formula & symmetry & system & method & remark & result & measured \\
\hline
GdHgAl & P63/mmc & - & PBE & - & largest spin moment on one atom 6.879 μB & - \\
cubic SrVO$_3$ & - & FM ordering & PBEsol & doubtful & largest spin moment on one atom 0.239 μB & - \\
CoIO$_4$ & Pnma & - & PBE+U & - & largest spin moment on one atom 2.920 μB & - \\
NaFeF$_3$ & Cmcm & - & PBE & - & largest spin moment on one atom 3.563 μB & NaFeF3 (Pnma): ordered moment = 4.246 μB (for Fe, 2 K, neutron powder diffraction) \\
Pb$_3$PdVO$_6$ & R$\bar{3}$c & - & PBE+U & - & largest spin moment on one atom 1.550 μB & - \\
MnHg$_2$Te$_3$ & Cm & sheared by +4.5% between the [010] and [001] axes & LDA & - & largest spin moment on one atom 3.842 μB; energy relative to the unstrained cell 2.252 meV/atom; shear stress 0.512 GPa & - \\
RhCu2 & I4/mmm & - & rSCAN & doubtful & largest spin moment on one atom 0.627 μB & - \\
pyrochlore Nd$_2$Ir$_2$O$_7$ & - & (001) plane strained biaxially by +3% & PBE & - & largest spin moment on one atom 2.831 μB; energy relative to the unstrained cell 18.31 meV/atom; mean in-plane stress, positive in tension 7.851 GPa & unstrained Nd2Ir2O7 (pyrochlore, Fd-3m): ordered moment = 2.4 μB (powder, for Nd, neutron scattering) \\
LaFe$_9$In$_2$ & P4/mbm & - & PBE & - & largest spin moment on one atom 2.520 μB & - \\
MnSb2F12 & - & sheet & r2SCAN & - & largest spin moment on one atom 4.256 μB & - \\
Sr2Mn2GeO7 & P-421m & - & r2SCAN & - & largest spin moment on one atom 3.670 μB & - \\
VSe & Cmcm & sheared by +2.25% between the [010] and [001] axes & RPBE & - & largest spin moment on one atom 2.227 μB & - \\
V2Co9Ni12C6 & Fm-3m & - & PBE & - & largest spin moment on one atom 1.800 μB & - \\
Li$_2$Cr$_2$Al$_2$O$_7$ & P$\bar{3}$1c & - & r2SCAN & - & largest spin moment on one atom 2.690 μB & - \\
EuNiF$_4$ & Cmc2$_1$ & - & PBE+U & - & largest spin moment on one atom 6.740 μB & - \\
MnFe$_2$Ta$_2$O$_8$ & C2/c & - & PBE+U & - & largest spin moment on one atom 4.630 μB & - \\
CdMnTi$_2$O$_6$ & R3 & sheared by +1.2% between the [11$\bar{2}$0] and [0001] axes & PBE+U & - & largest spin moment on one atom 4.618 μB & - \\
Cs2V6O13 & C2/m & - & PBE+U & - & largest spin moment on one atom 1.060 μB & - \\
Ba2OsGaO6 & Fm-3m & - & LAK & not the ground state; doubtful: a missing or small moment may come from starting with too little spin, or none & largest spin moment on one atom 0.000 μB & - \\
Cu$_2$FeSiTe$_4$ & Fmm2 & (001) plane strained biaxially by -1.6% & PBE+U & - & largest spin moment on one atom 3.519 μB & - \\
Cr$_2$F$_5$ & C2/c & FM ordering & PBE & - & largest spin moment on one atom 3.407 μB & Cr2F5 (C2/c): ordered moment = 3.59 μB (for Cr, 2 K, neutron powder diffraction) \\
VO$_2$ & Pnma & - & SCAN & - & largest spin moment on one atom 1.094 μB & - \\
MnI$_2$ & - & freestanding sheet & PBE & - & largest spin moment on one atom 4.377 μB & - \\
BiMnO$_3$ & Pnma & - & PBE+U & - & largest spin moment on one atom 3.940 μB & BiMnO3 (monoclinic perovskite, C2): ordered moment = 3.2 μB (for Mn, 20 K, neutron powder diffraction) \\
Cs$_2$CoF$_4$ & I4/mmm & - & PBE+U & - & largest spin moment on one atom 2.800 μB & - \\
TiBiAl$_2$O$_6$ & R3 & - & PBE & - & largest spin moment on one atom 1.039 μB & - \\
Zr2VWSe8 & - & sheet & PBEsol & not the ground state; doubtful & largest spin moment on one atom 1.167 μB & - \\
SnMn$_3$O$_7$ & P2$_1$/m & - & r2SCAN & - & largest spin moment on one atom 3.770 μB & - \\
suzukiite (BaVSi$_2$O$_7$) & - & - & PBE+U & - & largest spin moment on one atom 1.070 μB & - \\
ZnMnTe$_2$ & Cm & constrained to the CdMnTe$_2$ lattice & HSE06 & - & largest spin moment on one atom 4.464 μB & - \\
CaCo$_3$Ir$_4$O$_{12}$ & Im$\bar{3}$ & - & PBE+U & - & largest spin moment on one atom 2.510 μB & - \\
V$_7$Ni$_6$B$_8$ & P6/m & - & PBE & - & largest spin moment on one atom 0.000 μB & - \\